Simulation summary

NiSi2 (Fm-3m, cubic), (111) slab, thickness t = 18.7 Å by GGA-PBEsol => mean nearest-neighbor separation 2.316 Å, extent of the slab's atomic coordinates along the surface normal 16.89 Å, shortest interatomic distance 2.286 Å
Mo2Zr (I4_1/amd, tetragonal), with -0.8% equibiaxial strain applied parallel to (001) by GGA-PBEsol => cell parameter a 5.282 Å, lattice parameter c 7.603 Å
TiZrSiGe (P2_1/m, monoclinic), (100) slab, thickness t = 9.7 Å by GGA-PBE => DOS within ~0.2 eV of E_F 0.855 states/eV per atom
Ti2Zn3Ge3 (C2/m, monoclinic), Ga substituting for Zn (next to 2 Ge, 4 Ti and 6 Zn), with 16.7% gallium by GGA-PBEsol => DOS within ~0.4 eV of E_F 0.375 states/eV per atom
Zn2Hg3SeTe4 (Cm, monoclinic) by PET-OMat-S (machine-learned potential) => volume 32.5 Å^3/atom
Na4SeSO8 (F222) by WC (remark: doubtful: it includes the strain energy of another functional's geometry) => Na2SO4–Na2SeO4 mixing energy (Fddd endmembers as reference) 2.896 meV per atom
Hf8C5 (R-3m, rhombohedral), W substituting for Hf (3-fold site), site fraction 1/16 by GGA-PBE => cell parameter a 6.531 Å, lattice parameter c 15.96 Å, doped-site bond distance d_avg, averaged over the 3 nearest neighbours 2.142 Å, change in average atomic volume -1.603 %
PdPt3GeSi3 (Pm, monoclinic), As substituting for Si (next to 2 Pd, 4 Pt and 2 Si), (100) biaxial strain ε_∥ = +1.5% (ordered-cell indexing), 16.7% As by DFT-LDA => DOS within ~0.4 eV of E_F 0.316 states/eV per atom
WMoSe4 (Pmmn), sheet, 1 layer by HSE06+D3(BJ)-ATM => calculated E_gap 2.05 eV [expt.: Mo0.5W0.5Se2 (monolayer, P63/mmc): optical gap = 1.63 eV (monolayer, 12 K, photoluminescence)]
TaHfSi (Fmmm, orthorhombic), (110) slab, thickness t = 6.7 Å by SevenNet-l3i5 (machine-learned potential) => E_surf 2.16 J/m²
RuWN (P4/nmm, tetragonal), (100) slab, thickness t = 7.1 Å by vdW-DF-C09 => workfunction 4.50 eV
In3NPAs (Cm, monoclinic) by GGA-PBE => calculated E_gap 0.00 eV
ZrHfCN (R3m, rhombohedral), (11-20) slab, thickness t = 9.7 Å by r²SCAN => DOS within ~0.2 eV of E_F 0.352 states/eV per atom
ordered Mg0.5Cd0.5Se (I-42d, tetragonal), (110) slab, thickness t = 8.5 Å by PBE0@PBE => electron affinity 3.41 eV
NiPdCoSi6 (Imm2, orthorhombic), (100) slab, thickness t = 5.7 Å by GGA-PBEsol => workfunction 4.90 eV
GaIn3Te2Se2 (Cm, monoclinic), ultrathin sheet, 2 monolayers by r2SCAN+D4 (remark: doubtful) => VBM depth below vacuum 5.39 eV